Computed values

DFT-r2SCAN run on Al6AsS4 (Cmcm) finished: volume = 19.1 Å³ per atom
MACE-MPA-0 (machine-learned potential) run on GaNbO4 (C2/m) finished: volume = 13.0 Å³ per atom [experiment: GaNbO4 (C2): volume = 12.59 Å³/atom (diffraction)]
DFT-HSE06 run on L12 Pt3Sn, +2% [111] uniaxial strain finished: volume = 16.3 Å³ per atom [experiment: unstrained Pt3Sn (Pm-3m): volume = 16.00 Å³/atom (diffraction)]
DFT-HSE06 run on ordered Cd0.8Hg0.2Se0.2Te0.8 (#107) finished: volume = 27.3 Å³ per atom
PET-OMat-S (machine-learned potential) run on Fe2PdAlC (#123) finished: volume = 11.8 Å³ per atom
WC run on Ga2BP2As (I-4m2) finished: volume = 18.0 Å³ per atom
DFT-PBEsol run on Ba4Au8SnBiAs6 (I-42m) finished: volume = 23.7 Å³ per atom
DFT-r2SCAN run on Hf2CAs (#194), (0001) plane strained biaxially by -2% finished: volume = 15.4 Å³ per atom